DFT results

Y4Co (Fdd2) / r2SCAN+DMFT at 600 K with a fixed double counting, paramagnetic / paramagnet's gap by DMFT: 0.0 eV / mass enhancement by DMFT: 1.02 / electronic heat capacity coefficient γ by DMFT, per formula unit: 15.7 mJ/(mol K²) / largest instantaneous local moment along one axis by DMFT: 1.34 μB / paramagnet's largest lasting local moment along one axis by DMFT: 0.05 μB
SbSc₆Se₄ (Cmcm) / r²SCAN (remark: the magnetic order is undecided) / magnetic moment: 0.0 μB/atom
ZrFe6Ga6 (Immm) / r²SCAN / shear modulus: 77 GPa / Young's modulus: 195 GPa
Sc₅SiTe₅(001) surface (C2/m) / r2SCAN+rVV10 / surface energy: 0.7 J/m2
O₆Pb₂TiZr(211) surface (I4mm) / r²SCAN (remark: perhaps lowered by a distortion) / surface energy: 1.0 J/m2
GaMn₃ (I4/mmm) / r²SCAN / volume: 14 Å³/atom
B₂FeMn (Pmc2₁) / r²SCAN / largest atomic moment: 2.45 μB / magnetisation: 1.53 T / size of the spin polarisation at Fermi level: 11 % / lead of parallel spins over the best other order: 56 meV per magnetic atom [experiment: B2FeMn (alloy, Pnma): saturation moment per atom 0.6816 μB (magnetometry)]
MnN (F4̄3m) / r²SCAN / largest atomic moment: 2.84 μB / magnetisation: 0.00 T / size of the spin polarisation at Fermi level: 0.00 % / lead of parallel spins over the best other order: -151 meV per magnetic atom [experiment: MnN (theta-MnN, tetragonally distorted NaCl type, I4/mmm): ordered moment 3.3 μB (for Mn, 300 K, neutron powder diffraction)]
A-site-ordered perovskite Cu₃LaO₁₂Ru₄ / r²SCAN / density: 7.37 g/cm³ / energy above competing phases: 9 meV/atom / cohesive energy: 5.12 eV/atom / states at Fermi level: 0.36 per eV per atom
Fe₄Ge₂Y (P4₂/mnm), nonmagnetic calculation / r²SCAN / formation energy: 0.1 eV/atom
Ag₃NaO₂ (Ibam) / HSE06 / calculated least direct gap: 1.78 eV
RhRu₇ (P6̄m2) / r²SCAN / density: 12.45 g/cm³ / energy above competing phases: 5 meV/atom / cohesive energy: 6.19 eV/atom / states at Fermi level: 0.84 per eV per atom
Na5GaGe2 (P21/m) / r²SCAN / density: 2.62 g/cm³ / energy above competing phases: -32 meV/atom / cohesive energy: 2.20 eV/atom
B2 AlSc (Pm3̄m) / the RPA on the volume (on r2SCAN's orbitals) / volume by the RPA: 19.10 Å³ per atom
AgCl₆Cs₂Mn (I4/mmm) / HSE06 / formation energy: -1.5 eV/atom
WRu7 (P-6m2) / r²SCAN / magnetic moment: 0.0 μB/atom
C₂HfNb₂ (Immm) / r²SCAN / magnetic moment: 0.0 μB/atom
Ba2CaMoO6 (Fm-3m) / r²SCAN / bulk modulus: 123 GPa
N₃NaSi₂ (Cmc2₁) / AFQMC on cohesion (against r2SCAN) / correction by AFQMC to the cohesive energy: 0.06 eV per atom
SiTe₂ (P2₁/c) / r2SCAN+rVV10 / formation energy: -0.1 eV/atom
B₄Co₃Fe (Pm) / r²SCAN / volume: 8 Å³/atom
NiO₃Si(100) surface (C2/c) / r2SCAN+U / surface energy: 1.3 J/m2
CrOs₃(0001) surface (P6₃/mmc) / r²SCAN / surface energy: 2.8 J/m2
Sn3SbTe2 (Pnma) / r2SCAN+rVV10 / bulk modulus: 49 GPa